Calculated properties

Compound	Space group	expt.	Method	Volume per atom [Å³ per atom]
SiBr4	I-42m	SiBr4 (P21/c): volume 33.91 Å³/atom (147 K, diffraction)	PBEsol+D3	30.1